Calculated properties

With PBEsol, we obtain for Pd6GeSi2 (P-6) (at 3 GPa) a computed band gap of 0.00 eV. Calculations on LiHf5 (P-62m, #189) with LDA yield a computed band gap of 0.00 eV. Calculations on Fe5Co3Ni2 (Cmmm, #65) with EAM (force field) (remark: doubtful: it relaxed to a cell whose proportions differ from the given one's by over 8%; without LO-TO splitting) yield a highest zone-center phonon frequency of 314 cm-1. Calculations on Zn3Sb2 (P42/nmc, #137) with PBEsol yield a volume of 24.1 Å³/atom. Calculations on VOF3 (Pnc2, #30) (biaxially strained by -1.5% in the (100) plane) with PBE+D3(BJ) yield a volume of 13.4 Å³/atom. Experimentally, unstrained VOF3 (P21/c) has a volume of 13.02 Å³/atom (183 K, diffraction). Calculations on AgSbTeSe (R3m, #160) with PBEsol yield a volume of 24.8 Å³/atom. With PBE+U, we obtain for AgCrSe2 (R3m) (+1% biaxial strain in the (0001) plane, other dimensions held) a largest spin moment on one atom of 3.423 μB, an energy relative to the unstrained cell of 1.568 meV/atom and a mean in-plane stress, positive in tension of 1.151 GPa. Experimentally, unstrained AgCrSe2 (R3m) has an ordered moment of 2.7 μB (for Cr, neutron diffraction). With PBE+D3(BJ), we obtain for ordered MoS1.5Te0.5 (Imm2, #44) (-0.8% [100] uniaxial strain) a computed band gap of 0.26 eV.